| formula | space group | system | method | result | observed |
|---|---|---|---|---|---|
| PtSrSb | P-6m2 | - | phonons alone in r2SCAN, at 300 K | mean free path of conduction electrons at 300 K with the r2SCAN meta-GGA 6.3 nm | - |
| LaSr2O3 | P-3m1 | - | r2SCAN+rVV10 | bulk modulus K 110 GPa | - |
| Be2Li4As2S | P-3m1 | - | HSE06+D3 | average volume per atom 13.8 Å^3/atom | - |
| UB2 | P6/mmm | - | DFT-r2SCAN | average volume per atom 11.1 Å^3/atom | volume 11.28 Å³/atom (diffraction) |
| VCrSr2O7F | P21 | temperature: 300 | Boltzmann equation in PET-MAD, on a structure that the potential relaxed and DFT didn't | average lattice thermal conductivity at 300 K from the Boltzmann transport equation with a machine-learned potential 0.91 W m-1 K-1; BTE-calculated κ_latt in the direction of easiest heat flow at 300 K (ML interatomic potential) 0.99 W m-1 K-1; lowest principal lattice thermal conductivity (LTC) at 300 K from a phonon BTE calculation with a machine learning potential (MLP) 0.85 W m-1 K-1; lattice thermal conductivity anisotropy ratio κ_max/κ_min at 300 K (BTE, machine-learned potential) 1.17; directionally averaged lattice thermal conductivity κL of the isotopically pure crystal at 300 K from the phonon BTE with an ML potential 0.91 W m-1 K-1; MLIP-BTE average phonon linewidth normalized by frequency at 300 K 7.60 % | - |
| Fe2La2Si2N | C2/m | - | DFT-r2SCAN | formation energy from the elements -0.75 eV atom⁻¹ | - |
| Au3Zn2CuSi2Te8 | P-4 | - | DFT-HSE06 | formation energy from the elements -0.24 eV atom⁻¹ | - |
| NbSc2B5 | Cmcm | - | DFT-r2SCAN | formation energy from the elements -0.86 eV atom⁻¹ | - |
| Nb2VC2 | C2/m | - | DFT-r2SCAN | r2SCAN plasma frequency 3.84 eV; ρ(300 K) for 8 nm × 8 nm wire from r2SCAN 37.9 micro-ohm cm; phonon-limited resistivity at 77 K from the Ziman formula (r2SCAN) 2.40 micro-ohm cm; r2SCAN Drude scattering time τ at 300 K 12.6 fs; phonon-limited temperature coefficient of resistivity α (r2SCAN, 300 K) 0.435 % per K; resistivity anisotropy ρ_max/ρ_min (r2SCAN) 1.54 | - |
| Y2ZrO5 | Cmcm | - | r2SCAN0 | average volume per atom 15.4 Å^3/atom | - |
| Cs3CuO3 | P21/c | - | r2SCAN+U | relative weight of four-phonon processes in the scattering of heat-conducting phonons at 300 K (r2SCAN+U Boltzmann transport) 18.0 % | - |
| Al4Ga3Cu3 | Im-3m | (110) facet | DFT-r2SCAN | work function 4.31 eV | - |